Calculated properties

| Compound | Symmetry | Case | Theory | Remark | Result | measured |
|---|---|---|---|---|---|---|
| SrMg5In6 | - | slab model of the (010) surface, about 7 Å thick ({110} on the underlying tetragonal axes) | MGGAC | - | density of electronic states g(E) within roughly 0.2 eV on either side of the Fermi level 0.528 states/eV per atom | - |
| Co2NiAl5 | R-3m | Hg substituting for Al (site 3 of 3), 5% Hg | r²SCAN | - | density of electronic states g(E) within roughly 0.4 eV on either side of the Fermi level 0.620 states/eV per atom; degree of spin polarisation around EF -51.63 %; M_tot per cell 16.59 Bohr magnetons; largest atomic spin magnetic moment 1.792 Bohr magnetons | - |
| rhombohedral Mn3GaC | R-3m | silicon dopant on a gallium site (Si(Ga)), 1 in 7 | PBEsol+DMFT | - | largest screened d-shell local moment in the paramagnetic phase 2.341 Bohr magnetons; highest instantaneous on-site magnetic moment of the d electrons 2.885 Bohr magnetons | - |
| orthorhombic Rb2GeClBr3 | Immm | (100) surface plane, 10.3 Å film | HSE06 | - | calculated E_gap 2.2 eV | - |
| RaCa2As2 | P-3m1 | (11-20) surface, 9.7 Å film | MS0 | doubtful: it includes the strain energy of another functional's geometry | surface energy 0.7 J m-2 | - |
| SrCo4Ge6 | - | slab model of the (001) surface, about 8 Å thick (on the ordered crystal's own axes) | r²SCAN | doubtful: the gap is so narrow that the bands may be crossed or inverted | calculated E_gap 0.1 eV | - |
| orthorhombic potassium difluorodioxoiodate (KIO2F2) | Pca2_1 | (100) surface plane, 8.3 Å film | mBEEF | - | calculated minimum direct band gap 4.711 eV | - |
| orthorhombic NbW2Rh3Al6 | Cmmm | - | PET-OMat-S (machine-learned potential) | - | transverse wave speed cT in a polycrystalline solid 2.728 km s⁻¹; elastic-constant Debye temperature TD 371.2 K | - |
| Ba3Fe2SnO9 | P4/mmm | - | PBEsol+U | - | density of electronic states g(E) within roughly 0.4 eV on either side of the Fermi level 0.453 states/eV per atom; degree of spin polarisation around EF 13.87 %; largest atomic spin magnetic moment 4.011 Bohr magnetons | - |
| hexagonal Ta4Cu3 | P6/mmm | - | r²SCAN | - | a-axis lattice constant 4.929 Å; c-axis lattice parameter 5.053 Å | - |
| orthorhombic AgCu4AuSn2 | Amm2 | - | GGA-PBEsol | - | density of electronic states g(E) within roughly 0.4 eV on either side of the Fermi level 0.266 states/eV per atom | - |
| hexagonal Mg3Zr4 | P6_3/m | (0001) surface plane, 12.4 Å film | r²SCAN+rVV10 | - | density of electronic states g(E) within roughly 0.2 eV on either side of the Fermi level 0.983 states/eV per atom | - |
| Zr2Sn | P4/nmm | Bi substituting for Sn, 1 in 8 | HSE06 | - | density of electronic states g(E) within roughly 0.4 eV on either side of the Fermi level 0.623 states/eV per atom | - |
| tetragonal Zr4RhGe | I422 | (100) surface plane, 13.1 Å film | HISS+SOC | - | calculated E_gap 0.0 eV | - |
| tetragonal Mn2Fe4MgZnN2 | I4/mmm | - | optB86b-vdW+SOC | doubtful: it includes the strain energy of another functional's geometry | ΔE_mix vs. P4/mmm MnFe2ZnN and P4/mmm MnFe2MgN 4.137 meV per atom | - |
| cubic BaSrAl4 | F-43m | potassium dopant on a strontium site (K(Sr)), 1 in 4 | r²SCAN | - | a-axis lattice constant 8.409 Å; mean dopant–neighbour distance over the 16 closest atoms 3.540 Å; volume change per atom 0.517 % | - |
| tetragonal Rh3NiZn4 | P4/mmm | - | LDA | - | formation enthalpy -0.4 eV per atom | - |
| LaRhSb2 | - | slab model of the (100) surface, about 13 Å thick (on the ordered crystal's own axes) | GGA-PBEsol | - | vacuum work function 3.7 eV | - |
| triclinic Sn3Si4C3 | P1 | neutral silicon monovacancy (V(Si)) (site 3 of 4), 30-atom cell, from the pure elements | SevenNet-l3i5 (machine-learned potential) | doubtful: a label or description may not fit the structure that was computed | defect formation enthalpy ΔHf 0.4 eV | - |
| cubic barium gallate (BaGa2O4) | Fd-3m | - | MACE-MPA-0 (machine-learned potential) | - | bulk modulus B 122 GPa | - |
| monoclinic Sr2AlGeP | P2_1/m | (010) surface plane, 8.5 Å film | r²SCAN | - | ionization potential (IP) 2.9 eV | - |
| rock-salt HfC | Fm-3m | Zn substituting for Hf, 1 in 16 | GGA-PBEsol | - | a-axis lattice constant 4.603 Å; mean dopant–neighbour distance over the 6 closest atoms 2.350 Å; volume change per atom -0.284 % | - |
| rhombohedral Sb2Se2Te | R3m | bromine dopant on a tellurium site (Br(Te)), 1 in 7 | rVV10 | - | substitution energy -0.4 eV | - |
| 4H-tin(IV) sulfide | - | lead dopant on a tin site (Pb(Sn)), 1 in 8 | GW (G0W0 from r²SCAN) | - | calculated widest DOS gap near the Fermi level EF 1.132 eV; calculated energy separation between the highest filled and lowest empty states 1.132 eV | undoped SnS2 (4-layer polytype, P63mc): band gap = 2.22 eV (optical absorption) |